Simulation summary

Formula  Space group  Case  Functional  Remark  Result  measured
hexagonal Ag$_{3}$Al(11$\bar{2}$0)  P$\bar{6}$m2, no. 187  5.8 Å film  AM05  -  work function 3.89 eV  -
monoclinic HfSe$_{8}$TaTiZr  Cm, no. 8  -  r²SCAN+D3(BJ)  -  mean bond length at the Hf site for 6-fold coordination 2.644 Å; mean bond length at the Zr site for 6-fold coordination 2.672 Å  -
orthorhombic Pd$_{3}$Sr$_{2}$(110)  Cmce, no. 64  9.7 Å film  r²SCAN+D3(BJ)-ATM  -  work function 3.12 eV  -
trigonal H$_{6}$K$_{2}$Si(11$\bar{2}$0)  -  5.3 Å film  DFT-LDA  doubtful: it includes the strain energy of another functional's geometry  surface energy per unit area 0.46 J/m2  -
w-BN  -  indium substitutional on boron (In$_\text{B}$), 1 in 36  GW (G0W0@r²SCAN)  -  computed largest energy gap near the Fermi level 6.429 eV; computed energy of the lowest unoccupied state relative to the highest occupied state 6.429 eV  undoped BN (hexagonal, P63/mmc): band gap 5.9 eV (direct)
orthorhombic AgCs$_{3}$F$_{4}$(100)  Immm, no. 71  4.0 Å film  r²SCAN+rVV10  -  computed direct band gap 2.551 eV  -
rhombohedral O$_{3}$OsTl(10$\bar{1}$1)  R$\bar{3}$, no. 148  9.0 Å film  hybrid DFT (HSE06)  -  ionisation energy 4.25 eV  -
orthorhombic Al$_{3}$Ni  Pnma, no. 62  -  mBEEF  -  density of states within about 0.4 eV of the Fermi energy 0.277 states/eV per atom  -
Ta2Ru3Al  P4/mmm  (101) surface, 11.8 Å film  r²SCAN+SOC  doubtful: it includes the strain energy of another functional's geometry  surface energy per unit area 3.03 J/m2  -
trigonal CsTeTl(11$\bar{2}$0)  P3m1, no. 156  14.9 Å film  hybrid DFT (HSE06)  -  average nearest-neighbour interatomic distance 3.349 Å; separation of the film's two opposite outermost atomic planes 13.10 Å; minimum distance between any two atoms 3.107 Å  -
L12 Al$_{3}$Pu  -  neutral vacant plutonium site (Va$_\text{Pu}$), 32-atom cell  DFT (PBEsol)  not the ground state  average outward displacement of the defect's nearest neighbors -0.085 Å; maximum host-atom displacement Δr$_{max}$ 0.085 Å  -
orthorhombic InMg$_{4}$Ti  Amm2, no. 38  -  vdW-DF  -  net spin moment 0.27 μB/atom  -
tetragonal Pb$_{2}$SeTe  I4$_{1}$/amd, no. 141  neutral vacant lead site (Va$_\text{Pb}$), 32-atom cell  hybrid DFT (HSE06)  doubtful: the moment doesn't fit the electron count, so bands are partly filled on this k-mesh  computed largest energy gap near the Fermi level 0.746 eV; computed energy of the lowest unoccupied state relative to the highest occupied state 0.000 eV; total spin magnetic moment of the cell 0.750 μB; largest local spin magnetic moment μ$_{spin}$ 0.171 μB  undoped PbSe0.5Te0.5 (alloy, Fm-3m): band gap 0.3 eV (300 K, optical gap)
tetragonal AgAu$_{5}$Si  P4/mmm, no. 123  neutral silver interstitial (Ag$_\text{i}$), 28-atom cell  DFT (r2SCAN)  -  maximum host-atom displacement Δr$_{max}$ 0.220 Å  -
tetragonal S$_{2}$SeTeZn$_{4}$  I$\bar{4}$, no. 82  -  hybrid DFT (HSE06)  -  excess enthalpy over a mechanical mixture of I$\bar{4}$2m Zn$_{4}$Se$_{3}$Te and I$\bar{4}$2m Zn$_{4}$S$_{3}$Te -1.128 meV/atom  -
BiTeS2O  P4/nmm  -  r²SCAN+rVV10  -  density of states within about 0.2 eV of the Fermi energy 0.159 states/eV per atom  -
tetragonal Al$_{4}$RhRu$_{3}$  I4/mmm, no. 139  -  hybrid DFT (HSE06)  doubtful: it includes the strain energy of another functional's geometry  enthalpy of formation -1.00 eV/atom  -
hexagonal CuPY(11$\bar{2}$0)  P$\bar{6}$m2, no. 187  7.8 Å film  HISS  doubtful: it includes the strain energy of another functional's geometry  surface energy per unit area 1.57 J/m2  -
ordered ReS0.5Se0.5Te  P-1, triclinic  -  rVV10  -  enthalpy of formation -0.25 eV/atom  -
monoclinic Ag$_{2}$Ca$_{3}$Pd$_{7}$  C2/m, no. 12  -  r²SCAN+SOC  -  density of states within about 0.4 eV of the Fermi energy 0.431 states/eV per atom  -
orthorhombic Ag$_{4}$MgNi$_{3}$Pd  Imm2, no. 44  -  SevenNet-l3i5 (machine-learned potential)  -  volume 15.4 A^3/atom  -
monoclinic Au$_{2}$InSb  Pm, no. 6  cadmium substitutional on indium (Cd$_\text{In}$), 1 in 8  v2-sregTM  -  density of states within about 0.4 eV of the Fermi energy 0.403 states/eV per atom  -
tetragonal Al$_{3}$Ti$_{2}$  P4/m, no. 83  -  EAM (force field)  -  softest optical mode frequency at q = 0 (negative if unstable) 188.6 cm^-1  -
In4TeSe2S  P2/m  -  HSE06+D3  -  computed bandgap 1.27 eV  -
monoclinic O$_{4}$RuTi(001)  P2$_{1}$/c, no. 14  9.7 Å film  DFT (PBEsol)  -  surface energy per unit area 1.33 J/m2  -
orthorhombic NbO$_{8}$Ti$_{2}$W  Pmmm, no. 47  -  DFT (PBEsol)  -  density of states within about 0.4 eV of the Fermi energy 0.539 states/eV per atom  -
rhombohedral InSnTe  R$\bar{3}$m, no. 166  -  PET-OMAD-S+D3(BJ) (machine-learned potential)  -  softest optical mode frequency at q = 0 (negative if unstable) 30.33 cm^-1  -
cubic CoSe$_{2}$(001)  Fd$\bar{3}$m, no. 227  9.6 Å film  PET-OMat-S (machine-learned potential)  -  surface energy per unit area 0.35 J/m2  -
tetragonal Al$_{3}$CuP$_{2}$Se$_{2}$  P$\bar{4}$m2, no. 115  tin substitutional on phosphorus (Sn$_\text{P}$), 1 in 8  hybrid DFT (HSE06)  doubtful: it includes the strain energy of another functional's geometry  substitution energy E$_{sub}$ 3.26 eV  -
CeClTe  -  (001) surface slab, about 8 Å thick, with S for the outermost Te  DFT (PBEsol)  -  work function 4.59 eV  -
cubic AuCu$_{4}$In  F$\bar{4}$3m, no. 216  tin substitutional on indium (Sn$_\text{In}$), 1 in 4  PET-OMat-S (machine-learned potential)  -  substitution energy E$_{sub}$ 0.07 eV  -
monoclinic PdPtSe$_{4}$  P2$_{1}$/c, no. 14  -  MACE-MPA-0 (machine-learned potential)  doubtful: the cell and its end members may not have kept one structure  excess enthalpy over a mechanical mixture of Pbca PdSe$_{2}$ and Pbca PtSe$_{2}$ -3.095 meV/atom  -